Simulation summary

Q: What does hybrid DFT (HSE06) give for AgLaZnIn2 (space group I4mm, tetragonal)?
A: The volume is 23.8 Å³ per atom.

Task: estimate the hybrid DFT (HSE06) result for AuZn (space group Pmma, orthorhombic) (remark: doubtful).
Answer: volume 15.9 Å³ per atom
As measured, AuZn (Pm-3m) has a volume of 15.58 Å³/atom (diffraction).